DFT results

RuCuGa4 [Pmmm] (+0.75% biaxial strain in the (001) plane) was studied in MACE-MPA-0 (machine-learned potential), where its V/N equals 16.2 Å^3/atom.
Within PET-MAD-S 1.6 (machine-learned potential), Ru7B3 [P63mc] (-1% biaxial strain in the (10-10) plane) is found to have a V/N of 11.2 Å^3/atom. As measured, unstrained Ru7B3 (P63mc) has a volume of 11.37 Å³/atom (diffraction).
Mg2SnSiAs4 [I-4] was studied in LDA, where its V/N equals 24.9 Å^3/atom.
Within PBEsol, ordered Mg0.5Zn0.5Se [Cm] (uniaxial strain ε = -1.2% along [001]) is found to have a V/N of 24.2 Å^3/atom.
Within PET-OMAD-S (machine-learned potential), BST50 (BaSrTi2O6) [R3m] (-0.75% biaxial strain parallel to (0001)) is found to have a V/N of 12.1 Å^3/atom.
ordered Sn1.5Ge1.5N4 [R-3m] was studied in SevenNet-0 (machine-learned potential), where its V/N equals 12.0 Å^3/atom.
Hf3TiN4 [Pm-3m] (+1% biaxial strain in the (111) plane) was studied in SevenNet-0 (machine-learned potential), where its V/N equals 11.4 Å^3/atom.
BTO (BaTiO3) [Amm2] (+3.6% biaxial strain parallel to (001)) was studied in rigid-ion Morse (force field) (remark: doubtful), where its V/N equals 13.5 Å^3/atom. As measured, unstrained BaTiO3 (Amm2) has a volume of 12.87 Å³/atom (diffraction).
Within PBE, ordered In0.75Al0.25Sb [Pm] is found to have a V/N of 34.8 Å^3/atom.
MoPt2 [Immm] (-1.2% biaxial strain parallel to (001)) was studied in MEAM (force field), where its V/N equals 14.7 Å^3/atom. Experiment gives unstrained MoPt2 (Immm) a volume of 14.77 Å³/atom (diffraction).
Within PBE, MgPb4SSe4 [I4mm] (+0.8% biaxial strain in the (110) plane) is found to have a V/N of 28.5 Å^3/atom.
Co6TiSiGe5 [P6mm] (uniaxial strain ε = +1.5% along [0001]) was studied in SevenNet-l3i5 (machine-learned potential), where its V/N equals 12.9 Å^3/atom.
Within PET-OMat-S (machine-learned potential), Cu3PSb [P-6m2] (10 GPa) is found to have a V/N of 17.1 Å^3/atom.
SrCaMn2Bi4 [P4mm] (uniaxial strain ε = -2.4% along [100]) was studied in PBEsol (remark: not the ground state), where its V/N equals 27.1 Å^3/atom.
ordered W0.5Mo0.5 [Imma] (uniaxial strain ε = -1.2% along [010]) was studied in PBEsol, where its V/N equals 15.5 Å^3/atom.
Within vdW-DF, RhCo [P-6m2] is found to have a V/N of 13.5 Å^3/atom.